{"formula": "ordered Zr0.2Ti0.8Se2", "sg": "#164", "case": "at 4 GPa", "xc": "r2SCAN+D3(BJ)", "change in cell volume [%]": -8.477}
{"formula": "WTe2", "sg": "#194", "xc": "r2SCAN", "remark": "doubtful: it includes the strain energy of another functional's geometry", "formation energy per atom [eV/atom]": 0.02, "experiment": "WTe2 (Pmn21): formation enthalpy -38 kJ/mol (single crystal, 298.15 K, fluorine combustion calorimetry)"}
{"formula": "Zr2CrTi2Mn", "sg": "Cmcm", "xc": "HISS", "remark": "doubtful: it relaxed to a cell whose proportions differ from the given one's by over 8%", "average volume per atom [A^3/atom]": 17.0}
{"formula": "Ba2AgCd4Al3", "sg": "P-4m2", "xc": "PET-OMat-S (machine-learned potential)", "remark": "without LO-TO splitting", "highest-frequency Γ mode without LO–TO splitting [1/cm]": 223}
{"formula": "In7P2AsSb4", "sg": "#160", "xc": "PET-MAD-S 1.6 (machine-learned potential)", "average volume per atom [A^3/atom]": 31.2}
{"formula": "Co2AgCuAl6", "sg": "#156", "xc": "PET-MAD-S 1.6 (machine-learned potential)", "average volume per atom [A^3/atom]": 14.6}
{"formula": "Ta3NbAl12", "sg": "Im-3m", "xc": "WC", "near-Fermi-level density of states (DOS, window half-width ≈ 0.4 eV) [states/eV per atom]": 0.552}
{"formula": "CsCrSe2", "sg": "#166", "xc": "PET-OMat-S (machine-learned potential)", "lowest optical-branch frequency at the BZ center (negative for an imaginary mode) [1/cm]": 54.52}
{"formula": "BaGd2Te3", "sg": "C2/m", "xc": "PBEsol", "average distance from the Te site to its 6 nearest neighbors [Å]": 3.198}
{"formula": "Nb4RuAlC2", "sg": "P-6m2", "xc": "r2SCAN", "ρ [g/cm³]": 7.665, "mean nearest-neighbour distance [Å]": 2.339, "lattice parameter a [Å]": 3.091, "lattice constant c [Å]": 13.71, "average distance from the Nb site to its 3 nearest neighbors [Å]": 2.182}
{"formula": "rock-salt TlCl", "sg": "Fm-3m", "case": "-2% biaxial strain in the (110) plane", "xc": "HSE06", "lowest optical-branch frequency at the BZ center (negative for an imaginary mode) [1/cm]": 62.25}
{"formula": "Ca2VCrF10", "sg": "#2", "case": "at 6 GPa", "xc": "HSE06", "average volume per atom [A^3/atom]": 12.9}
{"formula": "C32H30O8S2", "sg": "#2", "xc": "M05-2X", "calculated Eg^dir [eV]": 3.311}
{"formula": "HfRu2Cu", "sg": "#123", "case": "at 12 GPa", "xc": "PBEsol", "remark": "doubtful", "average vF [10⁵ m/s]": 3.539}
{"formula": "C6H2Br4", "sg": "#14", "case": "on the lattice of C6H2Cl4", "xc": "HSE06+BSE", "binding energy E_bind of the lowest momentum-direct exciton [eV]": 1.058, "RI at 589 nm (incl. excitons)": 2.248}
{"formula": "Ru2MoNiAl4", "sg": "#99", "xc": "PET-OMat-S (machine-learned potential)", "lowest optical-branch frequency at the BZ center (negative for an imaginary mode) [1/cm]": 98.69}
{"formula": "ZrV2Te4", "sg": "#12", "xc": "r2SCAN", "remark": "doubtful: it includes the strain energy of another functional's geometry", "formation energy per atom [eV/atom]": -0.71}
{"formula": "P", "sg": "Immm", "case": "at 4 GPa", "xc": "HSE06+D3(BJ)", "average volume per atom [A^3/atom]": 13.2, "experiment": "P (Cmce) at ambient pressure: volume 19.03 Å³/atom (293 K, diffraction)"}
{"formula": "HfNiAl", "sg": "P-62m", "xc": "LDA", "calculated energy band gap [eV]": 0.00}
{"formula": "Ta6Pd7", "sg": "#166", "xc": "r2SCAN", "formation energy per atom [eV/atom]": -0.15}
{"formula": "Hg3Cd5S7Se", "sg": "#156", "case": "on the lattice of Hg3Zn5S7Se", "xc": "LDA", "CBM effective mass [m₀]": 0.07}
{"formula": "Y2IrNi3", "sg": "#166", "xc": "LDA", "remark": "doubtful: it includes the strain energy of another functional's geometry", "formation energy per atom [eV/atom]": -0.57}
{"formula": "TiV5W2", "sg": "#139", "xc": "MACE-MPA-0 (machine-learned potential)", "elastic modulus C44 [GPa]": 29.40, "νH": 0.395, "isotropic aggregate VP [km s⁻¹]": 5.243, "S-wave velocity of the polycrystalline material [km s⁻¹]": 2.189, "Debye temperature from elastic constants [K]": 302.8}
{"formula": "ZnYAlSeTe3", "sg": "#1", "xc": "PBEsol", "remark": "doubtful", "mh* (harmonic average over directions) [m₀]": 0.910}
{"formula": "AsSF", "sg": "#4", "xc": "HISS", "CBM effective mass [m₀]": 0.60}
{"formula": "Al5Sb3Se3", "sg": "Pmm2", "case": "+2.4% uniaxial strain along [010]", "xc": "PBEsol", "average volume per atom [A^3/atom]": 28.5}
{"formula": "MoCo3Si4", "sg": "R3", "case": "+1% biaxial strain in the (0001) plane", "xc": "PBEsol", "near-Fermi-level density of states (DOS, window half-width ≈ 0.2 eV) [states/eV per atom]": 0.769, "energy difference ΔE with respect to the unstrained lattice [meV atom⁻¹]": 2.380, "mean biaxial stress (tension positive) [GPa]": 3.187}
{"formula": "Ni6ZnIn", "sg": "P-6m2", "case": "spins ferromagnetic", "xc": "optPBE-vdW", "calculated energy band gap [eV]": 0.00}
{"formula": "Co4Pd4Pt5", "sg": "#87", "xc": "EAM (force field)", "lowest optical-branch frequency at the BZ center (negative for an imaginary mode) [1/cm]": 64.30}
{"formula": "Cd2Ge2Sb3P", "sg": "#5", "case": "on the lattice of Zn2Ge2Sb3P", "xc": "PBEsol", "remark": "doubtful: the gap is so narrow that the bands may be inverted", "mh* (harmonic average over directions) [m₀]": 0.067}
{"formula": "C5H5ClIP", "sg": "#11", "xc": "rVV10", "formation energy per atom [eV/atom]": -0.06}
{"formula": "La3Pt7Pd2", "sg": "R-3m", "xc": "PBEsol", "bulk modulus [GPa]": 171}